DFT results

According to MACE-MPA-0 (machine-learned potential), AlLaO$_3$ (space group No. 11) has a volume of 14.4 Å3/atom. When AlLaO3 (Pm-3m) is measured, the volume is 11.11 Å³/atom (diffraction). At the rev-vdW-DF2 level, CrW$_2$Te$_4$Se$_2$ (space group No. 156) (ferromagnetic (0001) sheets with alternating magnetization) shows a volume of 24.5 Å3/atom. According to EAM (force field), W$_5$Ti$_2$ (space group No. 12) has a volume of 16.3 Å3/atom. According to PET-OMAD-S (machine-learned potential), Al$_3$Ni (space group No. 47) (ε$_{biax}$ = +1.6% in the (001) plane) has a volume of 14.0 Å3/atom. According to DFT (PBEsol), Y2Ni6AlTl3 (space group C2/m) has a volume of 16.7 Å3/atom. According to DFT (PBEsol), Al$_4$GaP$_4$As (space group No. 160) has a volume of 20.9 Å3/atom. According to DFT (PBEsol), Cu$_3$Mo (space group No. 223) has a volume of 13.1 Å3/atom. According to r2SCAN meta-GGA, Pb$_7$S$_5$Se$_2$ (space group No. 166) (external pressure of 4 GPa) has a volume of 25.8 Å3/atom. At the DFT (PBEsol) level, Pd$_5$ScSb (space group No. 123) shows a volume of 16.8 Å3/atom. According to DFT (PBEsol), Zn$_2$Cd$_3$Se$_2$Te$_3$ (space group No. 44) has a volume of 29.1 Å3/atom. According to WC, orthorhombic CuSrO$_2$ has a volume of 14.2 Å3/atom. According to DFT (PBEsol), ZnCu$_2$O$_4$ (space group No. 88) (ε$_{biax}$ = -1.2% in the (001) plane) has a volume of 9.5 Å3/atom. At the rMS-RPBEl level, PdBa$_2$Se (space group No. 166) shows a volume of 36.9 Å3/atom. According to DFT (PBEsol), BiTeSe$_3$ (space group No. 11) has a volume of 30.5 Å3/atom. At the PET-MAD-S 1.6+D3(BJ) (machine-learned potential) level, TiSn3SSe7 (space group P3m1) (at 3 GPa) shows a volume of 23.0 Å3/atom. According to DFT (PBEsol), Ge$_5$Se$_5$S (space group No. 8) has a volume of 21.6 Å3/atom. At the AM05 level, MgPbS$_2$ (space group No. 156) (external pressure of 2 GPa) shows a volume of 27.5 Å3/atom. According to rMS-RPBEl, CdSc4Ir2 (space group R-3m) has a volume of 20.1 Å3/atom. According to MACE-MPA-0 (machine-learned potential), MnUBa$_2$O$_6$ (space group No. 225) has a volume of 15.8 Å3/atom. At the PET-OMat-S (machine-learned potential) level, Gd2S2Te (space group I4/mmm) shows a volume of 27.5 Å3/atom. At the PBE+U level, Cs2KMn2F7 (space group I4/mmm) shows a volume of 18.4 Å3/atom. According to r2SCAN+D3(BJ), Ti$_2$Hf$_4$SiGe$_3$ (space group No. 38) ([100] axis strained uniaxially by +2.4%) has a volume of 17.6 Å3/atom. At the PET-MAD-S 1.6+D3(BJ) (machine-learned potential) level, CF$_4$ (space group No. 43) shows a volume of 12.4 Å3/atom. When CF4 (C2/c) is measured, the volume is 13.28 Å³/atom (diffraction). At the SCAN level, Sn$_2$LaKO$_6$ (space group No. 123) shows a volume of 13.4 Å3/atom.